Ca4TiN4 in P-1 was studied in DFT (PBE), where its formation energy per atom equals -1.14 eV atom⁻¹. Within DFT (r2SCAN), BeCrN2 in P63mc is found to have a shear modulus μ of 197 GPa and an E-modulus of 484 GPa. Hf₄SnB₄S in P6̄m2 was studied in DFT (PBE), where its crystallographic density Dx equals 10.97 g/cc, its energy relative to competing phases equals 20 meV per atom, its cohesive energy (E_coh) equals 6.65 eV atom⁻¹ and its DOS at EF equals 0.19 per eV per atom. Within DFT (r2SCAN), GdBiNb₂O₈ in C2 is found to have an atomic volume of 12.9 Å³ per atom. GdPd₃Te₆ in R3̄ was studied in r2SCAN+rVV10, where its net magnetic moment μ equals 0.00 Bohr magnetons per atom. Within r2SCAN+rVV10, Tl2PbTe2 in R-3m is found to have a formation energy per atom of -0.39 eV atom⁻¹. BaP₂O₃N₂ in Pmn2₁ was studied in DFT (r2SCAN), where its atomic volume equals 14.7 Å³ per atom. Within hybrid DFT (HSE06), Li₆AsF₃ in Cmcm is found to have a computed smallest direct gap of 3.17 eV. LaPt₂Si in Cmcm was studied in DFT (r2SCAN), where its crystallographic density Dx equals 11.57 g/cc, its energy relative to competing phases equals -30 meV per atom, its cohesive energy (E_coh) equals 6.22 eV atom⁻¹ and its DOS at EF equals 0.57 per eV per atom. Within DFT (r2SCAN), In₂SiF₆ in Fm3̄m is found to have a net magnetic moment μ of 0.00 Bohr magnetons per atom. Within DFT (r2SCAN), Ti₂WAl in I4/mmm is found to have a crystallographic density Dx of 8.00 g/cc, an energy relative to competing phases of 29 meV per atom, a cohesive energy (E_coh) of 5.50 eV atom⁻¹ and a DOS at EF of 0.72 per eV per atom. Within the RPA on the volume (on PBE's orbitals), double perovskite Pb₂MgTeO₆ in Fm3̄m is found to have an equilibrium volume V0 within the random phase approximation (RPA) of 12.68 Å³ per atom. In the lab, Pb2MgTeO6 (Fm-3m) shows a volume of 12.79 Å³/atom (diffraction).